Calculated properties

OsBeGe (I4mm) | TM | average electron effective mass 0.48 m_0
W2B (I4/mcm), [100] axis strained by +4.5%, remaining dimensions unchanged | HSE06 (remark: without LO-TO splitting) | highest Γ-point phonon frequency 566 cm^-1
A-type La2O3, +5.4% [1-100]/[0001] shear strain | PBEsol | energy relative to the unstrained structure 9.657 meV per atom | τ 3.609 GPa
Au2Sr4N (I4/mmm) | mTASK | calculated bandgap energy 0.00 eV
TiTa3C2 (Pm) | PBEsol+DMFT | largest paramagnetic-state d-shell local moment at long times 0.081 Bohr magnetons | largest equal-time local magnetic moment of any d shell 1.537 Bohr magnetons | m*/m_band 1.035
fluorite-type In2Au | PBEsol+D3 (remark: without LO-TO splitting) | highest Γ-point phonon frequency 130 cm^-1
GaTlAg2O4 (P-3m1) | MACE-MPA-0 (machine-learned potential) | Hill shear modulus 28.82 GPa | E_VRH 79.15 GPa | elastic stiffness c11 132.8 GPa | elastic stiffness c12 72.50 GPa | elastic stiffness c13 69.53 GPa | elastic stiffness c33 298.4 GPa
AlYSi (P-6m2) | PET-OMat-S (machine-learned potential) | average volume per atom 20.1 A^3/atom; vs measured: AlYSi (Cmcm): volume 19.57 Å³/atom (diffraction)
MgLiKTe2 (P3m1) | LDA+U | static dielectric constant κ 7.9
TaLuN2 (P63/mmc) | r2SCAN | density of states within about 0.2 eV of the Fermi energy 0.012 states/eV per atom
Al5As4Sb (I-4), under uniaxial strain of +1.6% in the [001] direction | PBEsol | energy relative to the unstrained structure 1.287 meV per atom | axial stress under uniaxial loading (tensile positive) 1.111 GPa
Pd3Ag (I4/mmm) | HISS | average volume per atom 15.6 A^3/atom
SrMg2SbBi (P3m1) | PET-OMAD-S (machine-learned potential) | bulk modulus B 36 GPa
Mg3Hf3Ir3In2Ga (Imm2) | PBEsol (remark: doubtful) | static dielectric constant κ 35.9
WYN3 (Cmcm) | r2SCAN | static dielectric constant κ 17.7
AgGaSe2O8 (C2/m) | r2SCAN | average volume per atom 13.3 A^3/atom
AgCoBa2C (P4/mmm) | HSE06 | E_f 0.23 eV atom⁻¹
Ta8Ge3C (P422) | PBEsol (remark: without LO-TO splitting) | highest Γ-point phonon frequency 335 cm^-1
Zr2ScN3 (P-3m1) | AM05 | average volume per atom 11.6 A^3/atom
CuAuAgIn (I-4m2) | HISS | density of states within about 0.2 eV of the Fermi energy 0.244 states/eV per atom | average Fermi velocity 14.72 10⁵ m/s
Ba2Sn3O8 (C2/m) | rigid-ion Morse (force field) | lowest zone-center optical phonon frequency (negative if imaginary) 81.81 cm^-1
L1₁-ordered CuPt | r2SCAN (remark: without LO-TO splitting) | highest Γ-point phonon frequency 238 cm^-1
CsCl-type LiAu (Pm-3m), 1 + 1 superlattice | PBEsol | calculated bandgap energy 0.00 eV
HgCd2Be2Te5 (R3m) | TASK | hole effective mass (harmonic mean over directions) 0.289 m_0
AlPS4 (P222) | PBEsol+D3 (remark: doubtful: it includes the strain energy of another functional's geometry) | total energy with respect to the I-4 structure 34.18 meV per atom
Ni2Si (Fm-3m) | LAK | average volume per atom 12.6 A^3/atom; vs measured: Ni2Si (P63/mmc): volume 10.51 Å³/atom (diffraction)
SiGe (P-6m2) | PBE0-1/3 | calculated direct band gap 2.311 eV
In2TaNbO8 (P2), +1.5% biaxial strain in the (010) plane | PET-OMAD-S (machine-learned potential) | average volume per atom 12.3 A^3/atom
NiIrNa2 (R3m) | rVV10 (remark: without LO-TO splitting) | highest Γ-point phonon frequency 210 cm^-1
In5N2PSb2 (Imm2) | r2SCAN | average volume per atom 24.0 A^3/atom
Y2ScInN4 (Cmmm), -1.2% biaxial strain in the (001) plane | PET-OMat-S (machine-learned potential) | energy relative to the unstrained structure 4.330 meV per atom | mean in-plane normal stress in the tension-positive convention -4.309 GPa
Sn2LaKO6 (Imm2) | r2SCAN+D3(BJ) | average volume per atom 13.2 A^3/atom